Simulation summary

According to PET-OMat-S (machine-learned potential), ZnTe (space group F-43m) has an atomic volume of 29.5 Å3/atom. As measured, it has a volume of 28.08 Å³/atom (diffraction).
According to PBEsol, a 2D sheet of SnGeBi4Te8 (+1% uniaxial strain along a shortest lattice vector) has a lattice constant a of 4.368 Å, a unit-cell parameter b of 7.494 Å, a mean nearest-neighbour distance of 3.022 Å, a distance between the outermost atomic planes of 11.03 Å, a shortest Te–neighbor distance in the first coordination shell of 2.994 Å and a d_max from Te to its first coordination shell of 3.276 Å.